DFT results

Q: What does r2SCAN with HSE06 band edges give for Cr on the Zn site (Cr(Zn)) in ordered Cd0.8Zn0.2S (R3m) (growth conditions most conducive to defect formation) (remark: further charges may be stable)?
A: The ΔHf (EF = E_VBM + Eg/2) is 0.63 eV.

Task: estimate the r2SCAN with HSE06 band edges result for F on the O site (F(O)) in rhombohedral BiAlO3 (R3c) (remark: further charges may be stable).
Answer: transition level ε(+/0) measured from the VBM 4.01 eV and transition level ε(+/0) measured down from the CBM 0.13 eV

Q: What does HSE06 hybrid DFT give for the (001) surface of BaSrMnSe3 (Pnma) (ending in Mn over Se, from the bulk band edges)?
A: The valence band maximum below the vacuum level is 5.36 eV.

In experiments on CaZrO3 (Pnma), the formation enthalpy is -1767 kJ/mol, or -3.662 eV/atom (298 K, Kubaschewski's thermochemical tables).
Q: What does r2SCAN meta-GGA give for orthorhombic calcium zirconium oxide (Pnma)?
A: The formation energy from the elements is -3.60 eV/atom.